Computed values

Task: estimate the DFT (r2SCAN) result for Co2AlO4 (space group Imma).
Answer: highest magnetic moment on any atom 2.40 μ_B, magnetization 0.00 T and energy of the lowest non-ferromagnetic order relative to the ferromagnetic state -22 meV per magnetic atom

Task: estimate the r²SCAN+rVV10 result for TmCoCl (space group P-3m1) (remark: 4f moments left out; the magnetic order is undecided).
Answer: highest magnetic moment on any atom 1.52 μ_B, magnetization 0.20 T, modulus of the electron spin polarization P(E_F) 8 % and energy of the lowest non-ferromagnetic order relative to the ferromagnetic state 0.0 meV per magnetic atom

Q: What does DFT (r2SCAN) give for marcasite-type chromium diantimonide?
A: The highest magnetic moment on any atom is 3.10 μ_B, the magnetization is 0.00 T, the modulus of the electron spin polarization P(E_F) is 0.00 % and the energy of the lowest non-ferromagnetic order relative to the ferromagnetic state is -71 meV per magnetic atom.
Experimentally, it has an ordered moment of 1.9 μB (orthorhombic marcasite, for Cr, neutron diffraction). Experimentally, CrSb2 (I4/mcm) has a saturation moment per atom of 0.4 μB (saturation moment).

Task: estimate the DFT (r2SCAN) result for Mn2Fe5Al (space group I4/mmm).
Answer: highest magnetic moment on any atom 3.53 μ_B, magnetization 1.45 T, modulus of the electron spin polarization P(E_F) 45 % and energy of the lowest non-ferromagnetic order relative to the ferromagnetic state -69 meV per magnetic atom

Q: What does r²SCAN+rVV10 give for NaCeSe2 (space group R-3m) (remark: the magnetic order is undecided)?
A: The highest magnetic moment on any atom is 1.01 μ_B, the magnetization is 0.11 T and the energy of the lowest non-ferromagnetic order relative to the ferromagnetic state is 0.0 meV per magnetic atom.

Task: estimate the DFT (r2SCAN) result for FeCo4In5 (space group P4/mmm) (remark: the magnetic order is undecided).
Answer: highest magnetic moment on any atom 2.71 μ_B, magnetization 0.00 T, modulus of the electron spin polarization P(E_F) 0.00 % and energy of the lowest non-ferromagnetic order relative to the ferromagnetic state -15 meV per magnetic atom

Task: estimate the DFT (r2SCAN) result for Cu2MgO3 (space group Pmmn).
Answer: highest magnetic moment on any atom 0.56 μ_B, magnetization 0.00 T and energy of the lowest non-ferromagnetic order relative to the ferromagnetic state -115 meV per magnetic atom
Measurements on Cu2MgO3 (Pmmn) find an ordered moment of 0.32 μB (for Cu).

Task: estimate the DFT (r2SCAN) result for Mn3RhAs4 (space group P2/m).
Answer: highest magnetic moment on any atom 3.90 μ_B, magnetization 0.99 T, modulus of the electron spin polarization P(E_F) 43 % and energy of the lowest non-ferromagnetic order relative to the ferromagnetic state 16 meV per magnetic atom